DFT results

crystal, symmetry, case, functional, result, experiment
AgFeO2 (silver iron oxide), R-3m, -, PBEsol, calculated bandgap 0.00 eV, "optical gap 1.82 eV (3-layer polytype, powder, diffuse reflectance)"
IrPt2PdSi4, Pm, -0.5% uniaxial strain along [010], PBEsol, "near-Fermi-level density of states (DOS, window half-width ≈ 0.2 eV) 0.239 states/eV per atom; strain energy per atom 0.173 meV atom⁻¹; uniaxial stress σ (positive in tension) -0.754 GPa", -